DFT results

O$_{3}$ScY (R3c, no. 161), on the lattice of ScBiO3; MACE-MPA-0+D3(BJ) (machine-learned potential); lowest optical phonon at the zone centre (negative if imaginary): 147.2 cm⁻¹
Co2C (Pnnm); DFT-r2SCAN; lattice constant a: 4.323 Å; lattice constant b: 4.327 Å; lattice constant c: 2.860 Å; density: 8.064 g/cm³; mean distance to the nearest neighbour: 1.886 Å; shortest distance from C to its first shell of neighbours: 1.886 Å [experiment: a = 4.447, b = 4.371, c = 2.897 Å (X-ray powder diffraction, on the paper's own axes), density = 7.76 g/cm³]
PbSi7C5Ge3 (Pm); DFT-PBEsol; formation energy: 0.25 eV/atom
Bi$_{2}$GeSe$_{2}$Te$_{2}$ (Imm2, no. 44); PET-OMAD-S (machine-learned potential); formation energy: -0.14 eV/atom
hafnium zirconate (Pmmn, no. 59), +0.8% biaxial strain in the (001) plane; HSE06@PBE; calculated smallest direct gap: 6.167 eV
NOZr$_{2}$ (R-3m, no. 166), at 7.5 GPa; DFT-PBEsol; density of states within about 0.2 eV of the Fermi level: 0.375 states/eV per atom; mean Fermi velocity: 7.633 10⁵ m/s
O$_{9}$Pb$_{3}$SnTi$_{2}$ (P4/mmm, no. 123); DFT-r2SCAN; calculated smallest direct gap: 2.094 eV
Al$_{4}$As$_{3}$Sb (Pmm2, no. 25); DFT-PBEsol (remark: doubtful); mean electronic relative permittivity: 10.46; long-wavelength refractive index (mean over directions): 3.235